r2SCAN gives PbMgSnHgTe4 in P2/m, No. 10 a ρ of 7.202 g/cm³, a mean NN distance of 3.073 Å, an a-axis lattice constant of 7.649 Å, a b-axis length of 4.418 Å, a cell length c of 7.680 Å and an angle between the a and c axes of the conventional cell of 109.5 deg.
LDA predicts that Zr3SSeTe4 in P3m1, No. 156 (biaxially strained by +1% in the (0001) plane) has an electronic density of states near the Fermi level (within about 0.2 eV) of 0.284 states/eV per atom, a strain energy of 1.693 meV per atom and an average in-plane normal stress (+ tensile, − compressive) of 1.052 GPa.
HSE06 gives Cd2Zn2STe3 in Amm2, No. 38 a formation energy of -0.6 eV per atom.
revPBE0 gives MgCN2 in C2/m, No. 12 a theoretical Eg of 5.9 eV.
rVV10 predicts that V2CrS6 in P-31m, No. 162 has an electronic density of states near the Fermi level (within about 0.4 eV) of 0.597 states/eV per atom, a spin polarisation in the vicinity of the Fermi level of -16.53 %, a GH of 26.07 GPa, a modulus of elasticity (Hill average) of 65.24 GPa, a Γ-point frequency of the computational cell's topmost phonon branch of 380.1 cm⁻¹ and a maximum local spin moment of 2.078 Bohr magnetons.
r2SCAN predicts that Mg2BiSbO6 in R-3, No. 148 (remark: doubtful) has a harmonic mean of the directional hole effective masses of 1.189 mₑ.
AM05 gives Cu4Zn2SiGeS8 in Pm, No. 6 (fixed Cu4Cd2SiGeS8 cell) a theoretical lowest direct bandgap of 0.640 eV.
HSE06 predicts that YHfPt4Ge2 in P-6m2, No. 187 has an electronic density of states near the Fermi level (within about 0.2 eV) of 0.135 states/eV per atom.
PET-OMAD-S (machine-learned potential) predicts that post-perovskite CaRuO3 has a cell volume per atom of 11 Å^3/atom. When CaRuO3 (Pnma) is measured, the volume is 11.29 Å³/atom (diffraction).
HSE06 predicts that TiGeAs in I4mm, No. 107 has a Debye temperature ΘD from the average sound velocity of 532.9 K.
PET-MAD-S 1.6 (machine-learned potential) gives ScRhAgAu in Pmmm a GH of 53.68 GPa, a modulus of elasticity (Hill average) of 142.1 GPa, a polycrystalline Poisson's ratio ν (Hill average) of 0.323, a vL (polycrystal) of 4.265 km s⁻¹, an aggregate shear-wave velocity VS of 2.179 km s⁻¹ and a Debye temperature ΘD from the average sound velocity of 284.8 K.
r2SCAN predicts that ThSi2-type YSi2 in I41/amd (+1.5% biaxial strain in the (001) plane) has an a-axis lattice constant of 4.037 Å, a cell length c of 14.21 Å, a ρ of 4.162 g/cm³, a mean NN distance of 2.591 Å, a min. Y–1NN distance of 3.089 Å and a distance from yttrium to the furthest atom in its first coordination sphere of 3.113 Å. Measurements on unstrained YSi2 (alpha-ThSi2 type, I41/amd) find a = 4.04, c = 13.42 Å. Measurements on unstrained YSi2 (tetragonal, I41/amd) find a density of 4.39 g/cm³ (theoretical density).
PET-OMat-S (machine-learned potential) gives ScFeB2O6 in R-3 (remark: not the ground state) a cell volume per atom of 10 Å^3/atom.
r2SCAN+SOC gives MgSb2 in Immm, No. 71 (remark: doubtful: it includes the strain energy of another functional's geometry) a formation energy of -0.1 eV per atom.
r2SCAN gives FrCsTiCl6 in F-43m, No. 216 (remark: without LO-TO splitting) a highest optical phonon frequency at Γ of 323 cm⁻¹.
DD-r2SCANH predicts that Cs2ZnSiTe4 in I-42m, No. 121 has a theoretical Eg of 2.6 eV.
LDA (VWN) predicts that Cd5Sn3Se8 in R-3m, No. 166 has a theoretical Eg of 0.0 eV.
r2SCAN+D3(BJ) gives TaNb2Se6H3 in Cm, No. 8 a cell volume per atom of 17 Å^3/atom.
LDA gives Sc3TlC in Pm-3m, No. 221 (remark: without LO-TO splitting) a highest optical phonon frequency at Γ of 466 cm⁻¹.
PBEsol predicts that SrZn in Cmcm (on the lattice of SrAl) has an electronic density of states near the Fermi level (within about 0.2 eV) of 0.935 states/eV per atom, a Fermi-surface average of vF of 3.606 10⁵ m/s, a Drude plasma energy ħω_p averaged over directions of 4.178 eV and a direction-averaged ρλ of 14.68 10⁻¹⁶ Ω m².
r2SCAN predicts that Nb4Co3Ir in I4/mmm, No. 139 (under uniaxial strain of -1.5% in the [110] direction) has an a-axis lattice constant of 5.577 Å, a cell length c of 7.422 Å, a ρ of 10.66 g/cm³, a mean NN distance of 2.689 Å, a min. Co–1NN distance of 2.689 Å and a distance from cobalt to the furthest atom in its first coordination sphere of 2.789 Å.
r2SCAN gives Li2RaGeSe4 in I-42m, No. 121 (biaxially strained by -1.6% in the (001) plane) a lowest zone-center optical phonon frequency (negative if imaginary) of 54.46 cm⁻¹.
PET-OMat-S (machine-learned potential) predicts that ScNi2P2 in P-3m1, No. 164 has a K0 of 133 GPa.
PBEsol+DMFT gives WMoAl2 in Pmmm a maximum dynamically screened moment of a d shell in the paramagnetic state of 0.101 Bohr magnetons, a maximum instantaneous local moment of a d shell of 1.719 Bohr magnetons and a quasiparticle mass enhancement 1/Z of 1.064.
vdW-DF3-opt2 gives Ba2YO3F in P4/nmm a theoretical Eg of 3.3 eV.
PBEsol predicts that Li2CdTiO4 in I-4, No. 82 has a formation energy of -2.2 eV per atom.
PET-OMAD-S (machine-learned potential) predicts that C5Si3 in Cm, No. 8 has a cell volume per atom of 9 Å^3/atom.
PBEsol predicts that IrCu2Zn in I4/mmm, No. 139 (fixed IrRh2Zn cell) has an electronic density of states near the Fermi level (within about 0.2 eV) of 0.643 states/eV per atom, a Fermi-surface average of vF of 3.787 10⁵ m/s, a Drude plasma energy ħω_p averaged over directions of 4.577 eV, an unscreened plasma energy in the basal plane of 4.643 eV, a c-axis Drude plasma frequency of 4.442 eV and a direction-averaged ρλ of 11.06 10⁻¹⁶ Ω m².
rVV10 gives SbS2 in C2, No. 5 a cell volume per atom of 25 Å^3/atom.
PBEsol predicts that Ta2NbW3 in Cmmm, No. 65 has a cell volume per atom of 16 Å^3/atom.
r2SCAN predicts that CaAgRhH6 in F-43m, No. 216 (under uniaxial strain of -1.5% in the [001] direction) has a ρ of 4.980 g/cm³, a mean NN distance of 1.833 Å, a min. Rh–1NN distance of 1.650 Å, a distance from rhodium to the furthest atom in its first coordination sphere of 1.652 Å and a mean transverse strain ε_trans of 0.453 %.
SevenNet-0 (machine-learned potential) predicts that Ga6P2As3Sb in P-4m2 (+2% biaxial strain in the (001) plane) has a cell volume per atom of 24 Å^3/atom.